Computed values

When SnCdO<sub>2</sub> in I4mm is calculated with PBE, the mean atomic volume is 18.9 A^3/atom.
We ran PBEsol on K<sub>3</sub>TaNb<sub>2</sub>O<sub>9</sub> in Cmmm (uniaxial strain ∥ [010]: +0.5%) and found that its mean atomic volume is 12.7 A^3/atom.
When Mn<sub>3</sub>Ga in Pm-3n (uniaxial strain ∥ [111]: +1%) is calculated with r2SCAN (remark: doubtful), the mean atomic volume is 15.4 A^3/atom.
When ScAlO<sub>3</sub> perovskite in Pnma (uniaxial strain ∥ [001]: -3%) is calculated with rigid-ion Morse (force field), the mean atomic volume is 9.4 A^3/atom. Measurements on unstrained ScAlO3 (Pnma) find a volume of 9.30 Å³/atom (diffraction).
When B2 NiAl in Pm-3m (-0.75% biaxial strain in the (001) plane) is calculated with revPBE, the mean atomic volume is 12.3 A^3/atom. As measured, unstrained NiAl (Pm-3m) has a volume of 11.96 Å³/atom (diffraction).
When alpha-Sn is calculated with rVV10, the mean atomic volume is 37.4 A^3/atom. Experiment gives it a volume of 34.19 Å³/atom (diffraction).
We ran PET-OMat-S (machine-learned potential) on BaCaZr2O6 in Imm2 (-2.25% uniaxial strain along [100]) and found that its mean atomic volume is 14.1 A^3/atom.
When MgZnO<sub>2</sub> in P3m1 (uniaxial strain ∥ [1-100]: -1%) is calculated with rigid-ion Morse (force field), the mean atomic volume is 11.8 A^3/atom.